DFT results

With r²SCAN+rVV10, we obtain for C12H16CaCl2N4O4 (C2/c) a volume of 10.3 Å³/atom.
When YCuAs2 (P4/nmm) is measured, the volume is 18.67 Å³/atom (293 K, diffraction). Calculations on YCuAs2 (I4/mmm) with r2SCAN yield a volume of 18.8 Å³/atom.
With r²SCAN+U+rVV10, we obtain for CoMnO4 (Pmc21) a volume of 10.2 Å³/atom.
Calculations on Sc<sub>3</sub>Cu<sub>2</sub>Zn<sub>3</sub> (No. 189) with r2SCAN yield a volume of 17.1 Å³/atom.
With r2SCAN, we obtain for SrMgAg4Sn2 (R-3m) a volume of 22.4 Å³/atom.
Calculations on Mg<sub>3</sub>Au<sub>2</sub>Zn<sub>2</sub>P<sub>4</sub> (No. 164) with r2SCAN yield a volume of 18.1 Å³/atom.
Calculations on Cu<sub>2</sub>AgZn<sub>2</sub>Ga<sub>2</sub> (No. 12) with r2SCAN yield a volume of 14.4 Å³/atom.
Calculations on La<sub>3</sub>Al<sub>2</sub>Ge<sub>3</sub> (No. 63) with r2SCAN yield a volume of 24.1 Å³/atom.